Computed values

In2PBi (I-42d) by DFT (PBEsol) (remark: without LO-TO splitting) -> maximum zone-center phonon frequency (no LO-TO splitting) 300 cm^-1
ZrWN (Imma) by DFT (PBEsol) (remark: without LO-TO splitting) -> maximum zone-center phonon frequency (no LO-TO splitting) 590 cm^-1
LaSrNaBr6 (P3) by r2SCAN meta-GGA (remark: without LO-TO splitting) -> maximum zone-center phonon frequency (no LO-TO splitting) 146 cm^-1
Ag2CdSiSe4 (I-42m), -0.5% uniaxial strain along [001] by r2SCAN meta-GGA (remark: without LO-TO splitting) -> maximum zone-center phonon frequency (no LO-TO splitting) 406 cm^-1
SrCuF4 (I4/mcm) by r2SCAN meta-GGA (remark: without LO-TO splitting) -> maximum zone-center phonon frequency (no LO-TO splitting) 498 cm^-1
Sr4SbCl5 (Immm) by DFT (PBEsol) (remark: without LO-TO splitting) -> maximum zone-center phonon frequency (no LO-TO splitting) 196 cm^-1
Pb4GeS3Se2 (I4mm) by DFT (PBEsol) (remark: without LO-TO splitting) -> maximum zone-center phonon frequency (no LO-TO splitting) 231 cm^-1
ZnHgCd2S4 (P-4m2) by PET-MAD-S 1.6 (machine-learned potential) (remark: without LO-TO splitting) -> maximum zone-center phonon frequency (no LO-TO splitting) 301 cm^-1
SnGeCO6 (P312) by DFT (PBEsol) (remark: without LO-TO splitting) -> maximum zone-center phonon frequency (no LO-TO splitting) 816 cm^-1
VRh (Pm-3m) by DFT (PBEsol) (remark: without LO-TO splitting) -> maximum zone-center phonon frequency (no LO-TO splitting) 162 cm^-1
B2NP (I-42d) by DFT (PBEsol) (remark: without LO-TO splitting) -> maximum zone-center phonon frequency (no LO-TO splitting) 924 cm^-1
Pt2Hf2Mg (Immm) by DFT (PBEsol) (remark: without LO-TO splitting) -> maximum zone-center phonon frequency (no LO-TO splitting) 378 cm^-1
chalcopyrite GaAgS2, biaxially strained by +3% in the (110) plane, cell otherwise fixed by r2SCAN meta-GGA (remark: without LO-TO splitting) -> maximum zone-center phonon frequency (no LO-TO splitting) 334 cm^-1; vs experiment: unstrained GaAgS2 (I-42d): highest zone-centre phonon 368.3 cm⁻¹ (E(TO) mode)
AgCa2LiBr6 (R3), +4.5% axial strain in the [1-100] direction by r2SCAN meta-GGA (remark: without LO-TO splitting) -> maximum zone-center phonon frequency (no LO-TO splitting) 227 cm^-1
AgMgF4 (I4/mcm) by DFT (PBEsol) (remark: without LO-TO splitting) -> maximum zone-center phonon frequency (no LO-TO splitting) 462 cm^-1
GaAlIn2S4 (P1), at the lattice parameters of In2AlGaSe4 by DFT (PBEsol) (remark: without LO-TO splitting) -> maximum zone-center phonon frequency (no LO-TO splitting) 403 cm^-1
Y2NiSi (Amm2), on the lattice of Y2IrSi by r2SCAN meta-GGA (remark: without LO-TO splitting) -> maximum zone-center phonon frequency (no LO-TO splitting) 299 cm^-1
Bi6Ca4O13 (Amm2), at a pressure of 15 GPa by DFT (PBEsol) (remark: without LO-TO splitting) -> maximum zone-center phonon frequency (no LO-TO splitting) 720 cm^-1
MoVGe4 (C2/m) by DFT (PBEsol) (remark: without LO-TO splitting) -> maximum zone-center phonon frequency (no LO-TO splitting) 277 cm^-1
CdO (Fm-3m), biaxially strained by +1.6% in the (001) plane by HISS (remark: without LO-TO splitting) -> maximum zone-center phonon frequency (no LO-TO splitting) 309 cm^-1; vs experiment: unstrained CdO (rocksalt, Fm-3m): highest zone-centre phonon 262 cm⁻¹ (infrared measurements)
CdCaSi (F-43m) by r2SCAN meta-GGA (remark: without LO-TO splitting) -> maximum zone-center phonon frequency (no LO-TO splitting) 282 cm^-1
LiZrNO (Pmmn) by DFT (PBEsol) (remark: without LO-TO splitting) -> maximum zone-center phonon frequency (no LO-TO splitting) 593 cm^-1
NdCsO2 (R-3m), at a pressure of 2 GPa by vdW-DF2 (remark: without LO-TO splitting) -> maximum zone-center phonon frequency (no LO-TO splitting) 436 cm^-1
GaScCO (P6_3mc) by DFT (PBEsol) (remark: without LO-TO splitting) -> maximum zone-center phonon frequency (no LO-TO splitting) 669 cm^-1
CuMo2Nb (Ama2) by PET-OMAD-S (machine-learned potential) (remark: without LO-TO splitting) -> maximum zone-center phonon frequency (no LO-TO splitting) 253 cm^-1
ordered ZnS0.8Se0.2 (R3m) by Stillinger-Weber (force field) (remark: without LO-TO splitting) -> maximum zone-center phonon frequency (no LO-TO splitting) 467 cm^-1
Sr2NbO4 (I4/mmm) by r2SCAN meta-GGA (remark: without LO-TO splitting) -> maximum zone-center phonon frequency (no LO-TO splitting) 626 cm^-1
GaAuSSe (I2_12_12_1) by DFT (PBEsol) (remark: without LO-TO splitting) -> maximum zone-center phonon frequency (no LO-TO splitting) 327 cm^-1
ordered Cd0.8Zn0.2Te (I-4m2) by Stillinger-Weber (force field) (remark: without LO-TO splitting) -> maximum zone-center phonon frequency (no LO-TO splitting) 257 cm^-1
GaNi2La2 (Immm) by DFT (PBEsol) (remark: without LO-TO splitting) -> maximum zone-center phonon frequency (no LO-TO splitting) 190 cm^-1
SnHf3 (Pm-3n), at the lattice parameters of Nb3Sn by r2SCAN meta-GGA (remark: without LO-TO splitting) -> maximum zone-center phonon frequency (no LO-TO splitting) 228 cm^-1
MnFe2Al3 (P4/mmm), at 4 GPa by PET-OMat-S (machine-learned potential) (remark: without LO-TO splitting) -> maximum zone-center phonon frequency (no LO-TO splitting) 356 cm^-1